| Crystal | Symmetry | Case | Theory | Remark | Result | experiment |
|---|---|---|---|---|---|---|
| orthorhombic PdAuSn8 | C222, #21 | (010) surface plane, slab thickness = 5.8 Å | r²SCAN+rVV10 | - | WF 4.27 eV | - |
| orthorhombic Ni3Sn | Pmmn, #59 | (100) surface plane, slab thickness = 4.3 Å | DFT-PBE | - | average DOS within approximately ±0.2 eV of the Fermi level 1.548 states/eV per atom | - |
| monoclinic HfPtS4 | P2/m, #10 | freestanding sheet, thickness 1 layer | HSE06@PBE | doubtful: the cell's symmetry or starting geometry may have kept it from a lower structure | calculated minimum direct band gap 2.033 eV | - |
| tetragonal HgBa2CuO4 | P4/mmm, #123 | lanthanum dopant on a barium site (La_Ba), 1 out of 8 | DFT-PBEsol | - | a 3.874 Å; lattice parameter c 9.421 Å; mean distance between the dopant and its 8 nearest neighbours 2.577 Å; ΔV_atom/V_atom -1.101 % | - |
| orthorhombic Mg3SSeTe | Imm2, #44 | (100) surface plane, slab thickness = 10.7 Å | DFT-HSE06 | - | E_vac − E_CBM 3.10 eV | - |
| orthorhombic MgAl2HfO6 | Imm2, #44 | bismuth dopant on a magnesium site (Bi_Mg), 1 out of 4 | HSE06@PBE | - | calculated widest band gap in the vicinity of the Fermi level 3.463 eV; calculated HOMO-LUMO gap 1.102 eV; total spin moment ms of the cell 1 Bohr magnetons; maximum site-projected spin moment 0.216 Bohr magnetons | - |
| rhombohedral Al2CTe | R3m, #160 | neutral carbon monovacancy (V_C), cell size N_atoms = 28 | PBE+D3(BJ) | doubtful: the moment doesn't fit the electron count, so bands are partly filled on this k-mesh | total spin moment ms of the cell 1.532 Bohr magnetons; maximum site-projected spin moment 0.056 Bohr magnetons | - |
| spinel CdAl2O4 | Fd-3m, #227 | - | DFT-PBE | - | E_form -2.44 eV atom⁻¹ | formation enthalpy = -1917 kJ/mol (298 K, Kubaschewski's thermochemical tables) |
| Ga2Al4As2PSb3 | Pm | - | DFT-PBEsol | - | calculated bandgap energy 0.31 eV | - |
| tetragonal BaTiGe | P4/nmm, #129 | indium dopant on a germanium site (In_Ge), doped with 12.5% indium and biaxially strained by -1.6% in the (001) plane | RPBE | - | average DOS within approximately ±0.4 eV of the Fermi level 1.252 states/eV per atom | - |
| rhombohedral GaAlAsSb | R3m, #160 | (11-20) surface plane, slab thickness = 6.3 Å | PBEsol+D3(BJ) | doubtful: it includes the strain energy of another functional's geometry | surface energy 0.89 J m⁻² | - |
| orthorhombic HfTiGe2 | Amm2, #38 | - | DFT (LDA) | - | average DOS within approximately ±0.2 eV of the Fermi level 0.460 states/eV per atom; mean magnitude of the group velocity on the Fermi surface 3.836 10⁵ m/s | - |
| A15 V3Ga | Pm-3n | - | BLYP | doubtful | total magnetic moment per atom 0.07 μB/atom | - |
| orthorhombic Ag3Sn | - | cadmium dopant on a silver site (Cd_Ag) (site 2 of 2), 1 out of 24 | DFT-PBE | - | a 4.868 Å; unit-cell edge length b 6.107 Å; lattice parameter c 5.272 Å; mean distance between the dopant and its 12 nearest neighbours 3.052 Å; ΔV_atom/V_atom 0.840 % | - |
| orthorhombic NbMnC | Pnc2, #30 | phosphorus dopant on a carbon site (P_C) (next to 2 Mn and 4 Nb), 1 out of 8 | DFT-HSE06 | - | total spin moment ms of the cell 21.7 Bohr magnetons; maximum site-projected spin moment 3.242 Bohr magnetons | - |
| orthorhombic ScIn2N3 | Cmc21, #36 | (100) surface plane, slab thickness = 16.0 Å | DFT (LDA) | - | calculated minimum direct band gap 1.302 eV | - |
| RuCoIrNiSi8 | P2/m | - | DFT-PBEsol | doubtful: it includes the strain energy of another functional's geometry | E_form -0.49 eV atom⁻¹ | - |
| fergusonite LaNbO4 | - | - | DFT-PBEsol | - | E_form -3.21 eV atom⁻¹ | - |
| Hf4AuZn | C2/m | - | DFT-PBEsol | - | minimum distance between any two atoms 2.900 Å | - |
| Sn2Ge2SeS3 | - | sheet | PBE0@PBE | doubtful | ionisation energy 5.35 eV | - |
| tetragonal RuNiAl3 | I4mm, #107 | neutral aluminum monovacancy (V_Al) (next to 2 Al, 4 Ni and 4 Ru), cell size N_atoms = 25 | DFT-r2SCAN | - | average DOS within approximately ±0.4 eV of the Fermi level 0.351 states/eV per atom | - |
| hexagonal TiSSe | P63mc, #186 | freestanding sheet, 2 layers thick | DFT (LDA) | doubtful | E_vac − E_CBM 6.02 eV | - |
| trigonal YScAlN3 | P3m1, #156 | (11-20) surface plane, slab thickness = 8.0 Å | DFT-PBE | - | ionisation energy 2.89 eV | - |
| Ga4AlP5 | I-4 | (100) surface, 4.4 Å film | PET-OMAD-S (machine-learned potential) | - | surface energy 1.27 J m⁻² | - |
| rock-salt CsCl | Fm-3m, #225 | (001) surface plane, slab thickness = 13.8 Å | DFT-HSE06 | - | calculated minimum direct band gap 5.871 eV | bulk CsCl (Pm-3m): band gap = 8.0 eV |
| rhombohedral AgAlTe2 | R-3m, #166 | - | DFT-PBE | - | V/N 25.0 Å3/atom | AgAlTe2 (I-42d): volume = 29.31 Å³/atom (diffraction) |
| orthorhombic IrAgSi2 | Pmn21, #31 | (100) surface plane, slab thickness = 3.6 Å | rev-vdW-DF2 | - | average DOS within approximately ±0.2 eV of the Fermi level 0.344 states/eV per atom | - |
| Mo4S3Se3Te2 | Pm | neutral Se vacancy (site 1 of 3), 24-atom cell, from the pure elements | PBE+D3(BJ) | - | energy of formation 2.99 eV | - |
| monoclinic NiP2 | C2/c | - | DFT-r2SCAN | - | minimum distance between any two atoms 2.193 Å | - |
| monoclinic TiTaSi4 | C2/m, #12 | (110) surface plane, slab thickness = 6.9 Å | WC | - | average DOS within approximately ±0.2 eV of the Fermi level 0.617 states/eV per atom | - |
| trigonal HfZrS4 | P-3m1, #164 | chlorine dopant on a sulfur site (Cl_S) (next to 3 Zr), 1 out of 16 | PET-OMat-S+D3(BJ) (machine-learned potential) | - | ΔE_sub -0.63 eV | - |
| sphalerite-type CdSe | - | indium dopant on a cadmium site (In_Cd), 1 out of 16 | RPBE | doubtful | total spin moment ms of the cell 0.499 Bohr magnetons; maximum site-projected spin moment 0.101 Bohr magnetons | - |